Simulation summary

With PET-MAD-S 1.6+D3(BJ) (machine-learned potential), we obtain for the strontium copper telluride SrCu2Te2 (I4/mmm) (+1.2% axial strain in the [100] direction) an average volume per atom of 23.9 A^3/atom.
With HSE12, we obtain for CuAu I (-2.4% axial strain in the [001] direction) an average volume per atom of 14.7 A^3/atom. Measurements on unstrained CuAu (P4/mmm) find a volume of 14.39 Å³/atom (diffraction).
With DFT (LDA), we obtain for the lanthanum nickel arsenide La2NiAs2 (I4/mmm) an average volume per atom of 25.0 A^3/atom.
Calculations on Ag2B2TeSe3 (C2) with DFT-r2SCAN yield an average volume per atom of 20.2 A^3/atom.
Calculations on WRh3 intermetallic (P63/mmc) with AM05 yield an average volume per atom of 13.8 A^3/atom. Measurements on it find a volume of 14.00 Å³/atom (diffraction).
Calculations on GeHgSe2 (R3m) with r2SCAN+rVV10 yield an average volume per atom of 26.4 A^3/atom.
With DFT-PBEsol, we obtain for Al4NP3 (Amm2) (biaxially strained by +1.5% in the (001) plane) an average volume per atom of 17.7 A^3/atom.
Calculations on the zinc aluminum titanium oxide ZnAl2TiO6 (R3) with DFT-PBEsol yield an average volume per atom of 9.3 A^3/atom.
Calculations on Sn2S3Te (P-3m1) (biaxially strained by -0.5% in the (0001) plane) with r2SCAN+rVV10+SOC yield an average volume per atom of 25.6 A^3/atom.
With PET-OMAD-S (machine-learned potential), we obtain for Sn2Be2PAs3 (C2) (biaxially strained by +1.5% in the (001) plane) an average volume per atom of 21.7 A^3/atom.
With DFT-r2SCAN, we obtain for Ti2Pd2LiAg intermetallic (Amm2) an average volume per atom of 15.5 A^3/atom.
Calculations on Nb2Pt intermetallic (I4/mcm) (pressurized to 9 GPa) with r2SCAN+SOC yield an average volume per atom of 17.0 A^3/atom.
Calculations on SnSi11 (P-4m2) with DFT-r2SCAN yield an average volume per atom of 21.2 A^3/atom.
With OFR2, we obtain for YAgSn intermetallic (F-43m) an average volume per atom of 24.5 A^3/atom.
Calculations on the tantalum titanium niobium silicide TaTiNb4Si4 (P4/m) with DFT-r2SCAN yield an average volume per atom of 15.7 A^3/atom.
With PET-OMat-S (machine-learned potential), we obtain for the osmium palladium arsenide OsPdAs (F-43m) an average volume per atom of 16.3 A^3/atom.
With PET-MAD-S 1.6 (machine-learned potential), we obtain for 9R-ZnS an average volume per atom of 19.6 A^3/atom. Experiment gives ZnS (4-layer polytype, P63mc) a volume of 19.81 Å³/atom (diffraction).
With HISS, we obtain for the titanium silicide Ti5Si (Cmmm) an average volume per atom of 16.0 A^3/atom.
With GFN1-xTB (tight binding), we obtain for In2Al3P5 (I-4m2) (at 3 GPa) an average volume per atom of 22.5 A^3/atom.
With AM05, we obtain for L21 GaCo2Hf (-1% axial strain in the [111] direction) an average volume per atom of 13.0 A^3/atom.
With DFT-r2SCAN, we obtain for In2Al2NP3 (Pmm2) (+1.5% uniaxial strain along [010]) an average volume per atom of 20.1 A^3/atom.
With DFT-r2SCAN, we obtain for Y2C3N6 (C2/m) (biaxially strained by -2.4% in the (001) plane) an average volume per atom of 12.3 A^3/atom.
With EAM (force field), we obtain for TaCuCo4 (F-43m) an average volume per atom of 12.4 A^3/atom.
Calculations on the potassium erbium telluride KErTe2 (R-3m) with DFT-HSE06 yield an average volume per atom of 35.4 A^3/atom. Experimentally, it has a volume of 34.06 Å³/atom (diffraction).